At the DFT-r2SCAN level, tetragonal Ni2FeGa (space group P4/mmm, no. 123) shows an average volume per atom of 11.7 Å³ per atom.
At the DFT-r2SCAN level, orthorhombic BaPd2P (space group Cmmm, no. 65) shows an average volume per atom of 21.3 Å³ per atom.
According to r²SCAN+rVV10, monoclinic C4H16B10 (space group C2/c, no. 15) has an average volume per atom of 8.4 Å³ per atom. As measured, it has a volume of 8.89 Å³/atom (173 K, diffraction).
At the DFT-r2SCAN level, Er2S3 (space group Pnma) shows an average volume per atom of 20.9 Å³ per atom. When Er2S3 (P21/m) is measured, the volume is 22.95 Å³/atom (diffraction).
According to DFT-r2SCAN, orthorhombic CaLaAgS3 (space group Pnma, no. 62) has an average volume per atom of 23.1 Å³ per atom.
According to DFT-r2SCAN, SrPd2InGe (space group P4/nmm) has an average volume per atom of 21.3 Å³ per atom.
At the DFT-r2SCAN level, Ba5MgZn4 (space group P4/mmm) shows an average volume per atom of 35.4 Å³ per atom.
According to DFT-r2SCAN, Sc3NiSi2 (space group Pnma) has an average volume per atom of 18.1 Å³ per atom.
According to DFT-r2SCAN, cubic La6Mg23Sb (space group Fm-3m, no. 225) has an average volume per atom of 26.5 Å³ per atom. Experimentally, La6Mg23Sb (Fm-3m) has a volume of 26.54 Å³/atom (298 K, diffraction).
According to DFT-r2SCAN, monoclinic La2Ni6AlSi (space group C2/m, no. 12) has an average volume per atom of 16.6 Å³ per atom.
At the r²SCAN+rVV10 level, NaBiCuBr5 (space group C2/c) shows an average volume per atom of 30.7 Å³ per atom.
At the r²SCAN+rVV10 level, monoclinic BaYBSe4 (space group P2_1/m, no. 11) shows an average volume per atom of 24.9 Å³ per atom.
According to DFT-r2SCAN, tetragonal EuCm(PO4)2 (space group I-4m2, no. 119) has an average volume per atom of 12.8 Å³ per atom.
At the r²SCAN+U+rVV10 level, monoclinic TlCaFeBr5 (space group C2/c, no. 15) shows an average volume per atom of 33.2 Å³ per atom.
According to r²SCAN+U, monoclinic FeSn2F6 (space group P2_1/c, no. 14) has an average volume per atom of 19.0 Å³ per atom.
At the DFT-r2SCAN level, orthorhombic Sc2HfNi4Ge2Si2 (space group Immm, no. 71) shows an average volume per atom of 14.3 Å³ per atom.
According to r²SCAN+rVV10, triclinic C11H9F3RuS (space group P-1, no. 2) has an average volume per atom of 10.6 Å³ per atom.
According to DFT-r2SCAN, orthorhombic HfNiB3 (space group Cmcm, no. 63) has an average volume per atom of 9.3 Å³ per atom.
At the DFT-r2SCAN level, MgZr4(PO4)6 (space group Pc) shows an average volume per atom of 14.2 Å³ per atom.
According to DFT-r2SCAN, LaUS3 (space group Pnma) has an average volume per atom of 24.0 Å³ per atom.
According to DFT-r2SCAN, triclinic NbRh4Pt2 (space group P1, no. 1) has an average volume per atom of 14.7 Å³ per atom.
At the DFT-r2SCAN level, HfRuIr2 (space group P4/mmm) shows an average volume per atom of 15.2 Å³ per atom.
According to r²SCAN+U, trigonal MgCrF6 (space group P312, no. 149) has an average volume per atom of 11.2 Å³ per atom. Experiment gives MgCrF6 (R-3) a volume of 12.29 Å³/atom (diffraction).
At the r²SCAN+rVV10 level, monoclinic K2SnI2Cl2 (space group C2/m, no. 12) shows an average volume per atom of 37.0 Å³ per atom.